First-principles data

compound, case, theory, calculated widest gap near the Fermi level [eV], calculated gap between filled and empty levels [eV], experiment
melilite-type strontium magnesium disilicate, "point defect Ca_Mg, substituted fraction x = 1/4", GW (G0W0@r²SCAN), 6.913, 6.913, "undoped Sr2MgSi2O7 (P-421m): optical gap = 7.0 eV (roughly, between 10 K and room temperature, from the excitation spectra of Eu²⁺)"